At the EAM (force field) level, MgTi2Au3 (P4/mmm) (remark: doubtful: it relaxed to a cell whose proportions differ from the given one's by over 8%) shows a compression modulus of 99 GPa. At the MEAM (force field) level, L12 FePd3 (Pm-3m) (biaxially strained by +4.5% in the (110) plane, cell otherwise fixed) (remark: without LO-TO splitting) shows a maximum zone-center phonon frequency (no LO-TO splitting) of 154 cm^-1. At the r2SCAN level, SnGeSi6 (Amm2) shows a ΔHf of 0.08 eV/atom. According to vdW-DF-cx, Hf3CO2 (Immm) (+1% equibiaxial strain in (001)) has a calculated band gap of 0.00 eV. According to r2SCAN, ZnSiS3 (R-3) has a mass density of 3.398 g/cm3, an average nearest-neighbour interatomic distance of 2.266 angstrom, a length of lattice vector a of 5.969 angstrom, a c-axis lattice parameter of 18.02 angstrom and an avg. NN distance at the S site (3 neighbors) of 2.295 angstrom. According to LDA, TlO3Cl (R3m) has a calculated min. direct gap of 4.297 eV. According to OFR2, silver indium disulfide (P3m1) has a V/N of 24.4 Å^3/atom. In experiments on AgInS2 (R-3m), the volume is 19.76 Å³/atom (diffraction). According to HSE06, Tl2SnMg2Te4 (C2/m) has a calculated band gap of 1.08 eV. At the r2SCAN level, FePdRhGe (F-43m) shows a ΔHf of -0.25 eV/atom. According to DD-PBE0, alpha-quartz silicon(IV) oxide (P3221) has a calculated band gap of 10.35 eV. When SiO2 (P3221) is measured, the band gap is 9.0 eV (quartz, approximate). According to SCAN, Ti3Ru (P4/mmm) has a ΔHf of -0.43 eV/atom. According to TASK, Hf3PbO8 (Immm) (-1% equibiaxial strain in (001)) has a calculated min. direct gap of 2.585 eV. According to MS1, Mg2AlGa3O8 (R-3m) (sheared by +1.5% between the [11-20] and [1-100] axes) has a calculated min. direct gap of 3.977 eV. According to r2SCAN, Ta3Ru (P4/mmm) has a length of lattice vector a of 3.201 angstrom, a c-axis lattice parameter of 6.560 angstrom, a mass density of 15.91 g/cm3, an average nearest-neighbour interatomic distance of 2.781 angstrom and a smallest separation between any ruthenium atom and another atom of 2.766 angstrom. According to SevenNet-l3i5 (machine-learned potential), Ag2CuPbTe4 (I-42m) has a frequency of the lowest Γ-point optical mode (negative values denote imaginary frequencies) of 25.22 cm^-1. According to HSE06, Sb2Ti4O11 (C2/m) has a calculated min. direct gap of 3.654 eV. According to rev-vdW-DF2, RbReCl6 (R-3) has a magnetization M of 0.25 Bohr magnetons per atom. At the rVV10 level, Cu2VS4 (P-42m) (+0.8% equibiaxial strain in (001)) shows an electronic DOS in a window of about ±0.2 eV centered on the Fermi energy of 0.810 states/eV per atom, a strain energy of 0.898 meV/atom and an avg. in-plane stress (+ = tension) of 0.772 GPa. According to MS-B86bl, YCuInAl4 (P4/mmm) has an electronic DOS in a window of about ±0.2 eV centered on the Fermi energy of 0.379 states/eV per atom. At the PBEsol level, SrCu2Ga (R-3m) shows a ΔHf of -0.25 eV/atom. According to PET-MAD-S 1.6+D3(BJ) (machine-learned potential), Cs2SrCaCl6 (Fm-3m) has a ΔHf of -2.70 eV/atom. According to PBEsol, Lu4C3 (I-43d) (in the unit cell of Sc4C3) (remark: without LO-TO splitting) has a maximum zone-center phonon frequency (no LO-TO splitting) of 616 cm^-1. At the PBEsol level, PbGe3 (C2/m) shows a compression modulus of 51 GPa. At the HSE06 level, MgNb2Ni3 (P4/mmm) (remark: without LO-TO splitting) shows a maximum zone-center phonon frequency (no LO-TO splitting) of 284 cm^-1.